First-principles data

Calculations on TiMoAlC (P3̄m1) (ε_biax = +2% in the (0001) plane) with PET-OMat-S (machine-learned potential) yield an average volume per atom of 14.1 Å3/atom.
Calculations on CoNiGeSi (Pmn2₁) with SevenNet-0 (machine-learned potential) yield an average volume per atom of 12.6 Å3/atom.
Calculations on CsBC₇ (Amm2) with GGA-PBE yield an average volume per atom of 14.9 Å3/atom.
With GGA-PBEsol, we obtain for Al₂Ga₂P₂AsSb (Cm) (ε_biax = -1% in the (100) plane) an average volume per atom of 22.5 Å3/atom.
With GFN1-xTB (tight binding), we obtain for SnGeSi12 (R3m) (+1.5% biaxial strain in the (0001) plane) an average volume per atom of 23.2 Å3/atom.
With GFN1-xTB (tight binding), we obtain for In₄NAs₃ (R3m) (ε_biax = +2.4% in the (101̄0) plane) an average volume per atom of 25.1 Å3/atom.
Calculations on LiMoSO (R3m) with MACE-MPA-0 (machine-learned potential) yield an average volume per atom of 15.0 Å3/atom.
With optB88-vdW, we obtain for ZnSnSe2 (Imma) an average volume per atom of 27.8 Å3/atom.
Calculations on Cd₃S₂Se (P3m1) (ε_biax = -3% in the (101̄0) plane) with PET-OMAD-S (machine-learned potential) yield an average volume per atom of 25.2 Å3/atom.
With r²SCAN+rVV10, we obtain for Sn2Ge2SSe3 (Pm) an average volume per atom of 24.8 Å3/atom.
With GGA-PBEsol, we obtain for CrFe₄B₂Si (I4/mcm) an average volume per atom of 9.5 Å3/atom.
Calculations on ordered Cd₀.₅Zn₀.₅S (P6₃mc) (ε_biax = +1% in the (101̄0) plane) with LDA yield an average volume per atom of 21.6 Å3/atom.
Calculations on HfSnS4 (Cmmm) (+1.5% uniaxial strain along [100]) with PET-OMAD-S (machine-learned potential) yield an average volume per atom of 22.7 Å3/atom.
Calculations on Ta2O4Te (C2/m) (at 6 GPa) with GGA-PBEsol yield an average volume per atom of 16.2 Å3/atom.
Calculations on CsCl-type IrGa (Pm3̄m) with r²SCAN yield an average volume per atom of 13.9 Å3/atom. Measurements on IrGa (Pm-3m) find a volume of 13.55 Å³/atom (diffraction).
With revPBE+D3, we obtain for Ga2SeS (P63mc) (+1.5% biaxial strain in the (0001) plane) an average volume per atom of 24.1 Å3/atom.
Calculations on ordered MgSe₀.₂₅Te₀.₇₅ (P3m1) (ε_biax = -1% in the (0001) plane) with GGA-PBE yield an average volume per atom of 32.1 Å3/atom.
Calculations on Hf (Fm3̄m) with LAK yield an average volume per atom of 23.6 Å3/atom. In the lab, Hf (P63/mmc) shows a volume of 22.38 Å³/atom (diffraction).
With PET-MAD-S 1.6 (machine-learned potential), we obtain for Lu6ZnGeC2 (P4/mmm) an average volume per atom of 20.2 Å3/atom.
Calculations on TaGeSi (I4mm) (-2% uniaxial strain along [110]) with GGA-PBEsol yield an average volume per atom of 14.9 Å3/atom.
With optB88-vdW, we obtain for Li₂PdGa (F4̄3m) an average volume per atom of 14.1 Å3/atom.
Calculations on ordered Sn₀.₁Ge₀.₉ (Imm2) (under uniaxial strain of -0.8% in the [001] direction) with GFN1-xTB (tight binding) yield an average volume per atom of 24.9 Å3/atom.
Calculations on PtNiGeSi (Pm) with MACE-MPA-0 (machine-learned potential) yield an average volume per atom of 14.5 Å3/atom.
Calculations on Ga₂AlP₃ (I4̄m2) (at 8 GPa) with GFN1-xTB (tight binding) yield an average volume per atom of 20.1 Å3/atom.
With PET-OMat-S (machine-learned potential), we obtain for TaWMo₂P₄ (Pmm2) an average volume per atom of 14.9 Å3/atom.
With r²SCAN, we obtain for ThGeSe (I4/mmm) an average volume per atom of 24.2 Å3/atom.
With GGA-PBE, we obtain for In₂Ga₃P₃As₂ (Cm) (ε_biax = -2.25% in the (100) plane) an average volume per atom of 23.4 Å3/atom.
Calculations on Co₆PtNi (P6̄m2) (under uniaxial strain of +1% in the [112̄0] direction) with GGA-PBEsol yield an average volume per atom of 11.1 Å3/atom.
With GGA-PBEsol, we obtain for Ti₂PdZn (P4/mmm) an average volume per atom of 15.1 Å3/atom.
Calculations on SnGe2Si2 (R3m) (-2.4% biaxial strain in the (0001) plane) with GFN1-xTB (tight binding) yield an average volume per atom of 24.0 Å3/atom.
With GGA-PBEsol, we obtain for ZrRh (Pm3̄m) (at 4 GPa) an average volume per atom of 16.9 Å3/atom. In the lab, ZrRh (Pm-3m) at ambient pressure shows a volume of 17.24 Å³/atom (diffraction).
With SevenNet-l3i5 (machine-learned potential), we obtain for SbFeO₃ (R3m) (under uniaxial strain of -1.5% in the [0001] direction) an average volume per atom of 13.4 Å3/atom.